LDA+U gives Ti₂NbMoO₈ [C2/m] (at 2 GPa) a magnetic moment of 0.20 μB/atom. Experiment gives unstrained TiZrBa2O6 (alloy, Pm-3m) a band gap of 3.3 eV (diffuse reflectance). PBE predicts that TiZrBa₂O₆ [P4/mmm] (-2.4% equibiaxial strain in (100), other strain components zero) has a calculated band gap of 2.35 eV. LDA gives Zr₅Hf₃N₈ [P3m1] a density of states within about 0.4 eV of the Fermi level of 0.252 states/eV per atom and an energy relative to the P-6m2 order with 38% unlike pairs of 0.482 meV/atom. rev-vdW-DF2 gives Ge₂BiSb₃Te₈ [Cm] a formation energy of -0.01 eV/atom. Experiment gives WSSe (R3m) an optical gap of 1.84 eV (film, 1 layer, photoluminescence band centre). PBE gives WSSe [R3m] ((0001) in-plane biaxial strain of +1.5%) a calculated band gap of 0.82 eV. B3LYP predicts that SnGeSeTe [R3m] ((0001) in-plane biaxial strain of +3%) (remark: doubtful: the step to a band edge, which was taken from another method's bands, may not hold here) has a calculated band gap of 0.82 eV. As measured, unstrained TiSrO3 (cubic perovskite, Pm-3m) has a band gap of 3.2 eV. HSE06 predicts that TiSrO₃ [P6₃/mmc] ((0001) in-plane biaxial strain of +3.6%) has a calculated band gap of 2.98 eV. PET-OMat-S (machine-learned potential) gives Mo₇WN₈ [P6̄m2] a volume of 10.1 Å³/atom. PBE gives PdNi3Si2 [P-3m1] a formation energy of -0.50 eV/atom. Stillinger-Weber (force field) gives Zn₅S₄Se [I4̄m2] a volume of 20.4 Å³/atom. PBE gives NiPtGe [Pm] ((010) in-plane biaxial strain of -0.8%) a volume of 14.4 Å³/atom. rigid-ion Morse (force field) predicts that TiZrSr₂O₆ [I4/m] ((110) in-plane biaxial strain of +1.5%) has an energy relative to the unstrained cell of 5.461 meV/atom and a mean in-plane stress, positive in tension of 4.314 GPa.